Within DFT (PBEsol), CuAl7(110) surface (space group Pmmm, No. 47) (film thickness 11.4 Å) (remark: doubtful) is found to have a density of states within about 0.2 eV of the Fermi level of 0.388 states/eV per atom. Within DFT (PBE), Ta6InPb (space group Pm-3, No. 200) is found to have a lattice constant a of 5.348 Å. Cd2Zn2S3Se (space group Pm, No. 6) was studied in r2SCAN meta-GGA, where its lattice constant a equals 6.968 Å, its lattice constant b equals 4.026 Å and its lattice constant c equals 7.015 Å. Within r2SCAN meta-GGA, D022 VNi3(100) surface (film thickness 5.2 Å) is found to have a work function of 4.7 eV. Within DFT (PBE), alpha-Bi2Pd(110) surface (film thickness 8.2 Å) is found to have a mean distance to the nearest neighbour of 2.788 Å, a distance between the film's outermost nuclei of 7.107 Å and a shortest distance between two atoms of 2.740 Å. Ag4WO4(001) surface (space group I4/mmm, No. 139) (film thickness 9.7 Å) was studied in r2SCAN meta-GGA, where its surface energy equals 0.3 J/m². A neutral Sb-on-Bi antisite (site 2 of 3) in a sheet of Bi3SbTe6 (simulation box of 20 atoms) was studied in DFT (PBE) (remark: doubtful), where its calculated widest gap near the Fermi level equals 0.776 eV. Within PET-OMAD-S (machine-learned potential), ellisite (Tl3AsS3) is found to have a volume of 26 Å³ per atom. When it is measured, the volume is 26.41 Å³/atom (diffraction). Within DFT (PBE), C replacing N (site 2 of 2) in β-Si3N4 (space group P6_3/m, No. 176) (1 out of 16) is found to have a net spin moment of the cell of 1 μB and a largest spin moment on one atom of 0.373 μB. Tl replacing Cd (next to 3 S and 1 Te) in Cd2MgZnS3Te (space group Pm, No. 6) (1 out of 8) was studied in DFT-LDA (remark: doubtful: the moment doesn't fit the electron count, so bands are partly filled on this k-mesh), where its net spin moment of the cell equals 0.801 μB and its largest spin moment on one atom equals 0.185 μB. Si3Ge (space group P-4m2, No. 115) was studied in Tersoff (force field), where its shear modulus (Hill average) equals 54.25 GPa, its Young's modulus (Hill average) equals 136.0 GPa, its energy of mixing from Si and Ge in the Fd-3m structure equals 5.782 meV/atom, its Poisson's ratio (Hill average) equals 0.253, its longitudinal speed of sound in a polycrystal equals 7.215 km/s and its transverse speed of sound in a polycrystal equals 4.146 km/s. LaLu3N4 (space group Pm-3m, No. 221) was studied in PET-OMat-S+D3(BJ) (machine-learned potential), where its formation energy equals -1.8 eV per atom. PtNi2(10-11) surface (space group P-3m1, No. 164) (film thickness 8.5 Å) was studied in DFT (PBE), where its density of states within about 0.2 eV of the Fermi level equals 1.555 states/eV per atom, its spin polarisation near the Fermi level equals -69.16 % and its largest spin moment on one atom equals 0.847 μB. N replacing O (next to 2 Nb) in Ba2FeNbO6 (space group P4/mmm, No. 123) (8.33% N doping) was studied in BLYP, where its density of states within about 0.4 eV of the Fermi level equals 0.215 states/eV per atom, its spin polarisation near the Fermi level equals -31.91 %, its net spin moment of the cell equals 7.356 μB and its largest spin moment on one atom equals 2.946 μB. Within HSE06@PBE, ilmenite-type NaNbO3(10-11) surface (film thickness 17.7 Å) is found to have an ionization potential of 7.7 eV. MgCdZn2O4(11-20) surface (space group P3m1, No. 156) (film thickness 6.6 Å) was studied in MACE-MPA-0 (machine-learned potential), where its surface energy equals 0.8 J/m². Within DFT (PBEsol), InGaAlP3(11-20) surface (space group P3m1, No. 156) (film thickness 7.9 Å) is found to have an ionization potential of 5.5 eV. A neutral Ti vacancy in D019 Ti3Ga (space group P63/mmc) (24-atom cell, Ti-rich) was studied in DFT (PBEsol), where its formation energy equals 2.1 eV. Within vdW-DF-cx, a neutral As vacancy in Nb2CAs MAX phase (space group P63/mmc) (32-atom cell, from the pure elements) (remark: doubtful: it includes the strain energy of another functional's geometry) is found to have a formation energy of 2.8 eV. cubic Ti2C(001) surface (film thickness 6.4 Å) was studied in DFT (PBEsol), where its calculated band gap equals 0.0 eV. Within r²SCAN+rVV10, MgTaNbO6 (space group P-42_1m, No. 113) is found to have a calculated widest gap near the Fermi level of 2.842 eV and a calculated gap between filled and empty levels of 2.842 eV. P replacing Se in cubic PdSe2 (1 out of 16) was studied in rVV10, where its substitution energy equals -0.1 eV. Within DFT (PBE), Mg4ZnO5 (space group C2/m, No. 12) is found to have a mean electron effective mass of 0.32 electron masses. InGa3P4(010) surface (space group Cm, No. 8) (film thickness 3.9 Å) was studied in PBE0@PBE, where its ionization potential equals 6.3 eV.